Computed values

DFT-r2SCAN predicts that PtPd₃Co₄ (I4/mmm) has a net spin moment of 1.20 Bohr magnetons per atom.

SCAN+rVV10 gives Rb₂SnClBr₅ (I4mm) a conduction-band effective mass of 0.34 m0.

HSE06+BSE gives TeO2 (P42/mbc) a median photon energy of the optical transitions of 6.167 eV.

HSEsol predicts that L12 Ni3Sn (Pm-3m) has a calculated energy band gap of 0.00 eV. Experimentally, Ni3Sn (P63/mmc) has a band gap of 0 eV (a metal, no gap).

PET-MAD-S 1.6 (machine-learned potential) gives ScHfIn (P4/nmm) a minimum optical phonon frequency ω_min at the Γ point (imaginary modes negative) of 83.33 cm⁻¹.

r2SCAN0 predicts that C8H6BrN3O2 (P-1) has a calculated energy band gap of 4.73 eV.

PET-OMat-S (machine-learned potential) gives USi3 (Pm-3m) (+1% biaxial strain in the (001) plane) an elastic strain energy of 2.168 meV/atom and a mean in-plane stress (negative in compression) of 2.059 GPa.

PBEsol+D3(BJ) predicts that β-tetrathiafulvalene (C₆H₄S₄) (P = 1.5 GPa) has a calculated energy band gap of 1.40 eV.

SevenNet-0 (machine-learned potential) predicts that LiLa2NbO6 (P21/c) (-2.4% biaxial strain in the (001) plane) has an elastic strain energy of 7.352 meV/atom and a mean in-plane stress (negative in compression) of -3.740 GPa.

DFT-HSE06 predicts that Y2ScZn6Al6 (Fmmm) (+2.4% uniaxial strain along [001], other dimensions held) has a calculated energy band gap of 0.00 eV.

BEEF-vdW predicts that anti-ThCr2Si2-type Gd₂BiO₂ (shear strain of +3% between the [100] and [001] directions) has a net spin moment of 2.79 Bohr magnetons per atom.

TM gives TiSn₂S₅Se (Cm) a calculated energy band gap of 0.35 eV.

DFT-HSE06 predicts that CdHg₂Te₃ (F222) has a calculated energy band gap of 0.00 eV.

DFT-PBEsol gives Fe₂Sn (P-3m1) (ISPIN = 1) a density of electronic states g(E) within roughly 0.4 eV on either side of the Fermi level of 1.947 states/eV per atom and an energy difference E − E(FM start) of 292.0 meV per Fe atom.

DFT-HSE06 predicts that calcium zirconate (R-3c) has a unit-cell edge length a of 5.699 Å, a c of 14.01 Å, a density of 4.535 g/cm³ and a ⟨dNN⟩ of 2.132 Å. In experiments on CaZrO3 (perovskite type, Pnma), the density is 4.621 g/cm³ (X-ray cell volume).

r2SCANh gives Ag₃P₁₁ (Cm) (-2% isotropic strain within the (100) plane) a calculated minimum direct band gap of 1.825 eV and a median photon energy of the optical transitions of 4.788 eV.

SevenNet-l3i5 (machine-learned potential) predicts that Pb₂Ti₃O₈ (C2/m) has a polycrystalline shear modulus in the Voigt-Reuss-Hill approximation of 31.43 GPa, an E_VRH of 83.10 GPa, a Voigt-Reuss-Hill Poisson ratio ν_VRH of 0.322, a longitudinal wave speed cL in a polycrystal of 4.404 km/s, a polycrystalline transverse sound velocity of 2.257 km/s and a Debye temperature from elastic wave velocities of 310.8 K.

r2SCAN+rVV10 gives CdSnO₂ (Pmn2₁) an average volume per atom of 15.4 Å3/atom.

DFT-r2SCAN gives FeB-type titanium monosilicide (shear strain of +2.25% between the [001] and [010] directions) a density of electronic states g(E) within roughly 0.2 eV on either side of the Fermi level of 0.279 states/eV per atom, an elastic strain energy of 2.338 meV/atom and a τ_shear of 2.245 GPa.

DFT-PBEsol gives CrRhNi2 (F222) (remark: doubtful: it relaxed to a cell whose proportions differ from the given one's by over 8%) an average volume per atom of 11.4 Å3/atom.

DFT-r2SCAN predicts that Al5NAs2Sb2 (Cm) (at 1 GPa) has a maximum distance from Sb to its first-shell neighbors of 2.647 Å and a relative change in volume ΔV/V0 of -1.669 %.

rev-vdW-DF2 predicts that W₂VSnSe₈ (P3m1) has a density of electronic states g(E) within roughly 0.4 eV on either side of the Fermi level of 0.542 states/eV per atom, a degree of spin polarisation around EF of 18.05 % and a max. atomic spin moment ms of 1.029 μ_B.

DFT-r2SCAN predicts that PbSnMgTe₃ (C2/m) (ordered, space group C2, 57% unlike pairs) has a reciprocal of the direction-averaged inverse hole effective mass of 0.138 m0.

RPA@r2SCAN gives Ti2Co3Al (R-3m) (remark: doubtful: it includes the strain energy of another functional's geometry) a ΔEf of -0.33 eV per atom.